In experiments on Ca2Hf7O16 (R-3), the volume is 12.21 Å³/atom (diffraction).
Q: What does PBE0 give for Ca2Hf7O16 in R-3?
A: The volume is 12.2 Å³/atom.

Q: What does r2SCAN give for the Ba5Bi2O2 (100) surface in Ima2?
A: The ionization potential (IP) is 1.89 eV.

Task: estimate the Boltzmann equation in r2SCAN+U result for Zn2Ge3O8 in P63mc.
Answer: relative contribution of phonon coherences to the lattice thermal conductivity at 300 K (BTE, r2SCAN+U) 3.97 %, lattice thermal conductivity anisotropy κ_max/κ_min at 300 K (r2SCAN+U, BTE) 1.55, minimum over directions of the lattice thermal conductivity κ_l at 300 K from Boltzmann transport using r2SCAN with a Hubbard U correction 7.99 W/(m·K), average frequency-normalised phonon broadening at 300 K from r2SCAN+U Boltzmann transport calculations 1.49 % and isotropically averaged lattice contribution to the thermal conductivity at 300 K (DFT+U, r2SCAN functional) 10.9 W/(m·K)

Q: What does r2SCAN give for ScFe10Si2 in Immm?
A: The largest atom-resolved magnetic moment is 2.81 μB, the μ_0M_s is 1.69 T, the modulus of the electron spin polarization P(E_F) is 17 % and the magnetic energy difference ΔE = E_other − E_FM (lowest-energy other order) is 156 meV per magnetic atom.